Simulation summary

According to rigid-ion Morse (force field), ordered Ge0.75Si0.25O2 [Cmmm, no. 65] has a volume of 9.1 Å3/atom.
At the GGA-PBEsol level, Au [Fm-3m, no. 225] shows a volume of 17.0 Å3/atom. In the lab, Au (Fm-3m) shows a volume of 16.88 Å³/atom (293 K, diffraction).
At the AM05 level, LiNi3Cu3Ge [Amm2] shows a volume of 11.2 Å3/atom.
At the MACE-MPA-0 (machine-learned potential) level, HfZrSi2O8 [I-4m2] (-3% biaxial strain in the (001) plane) shows a volume of 10.7 Å3/atom.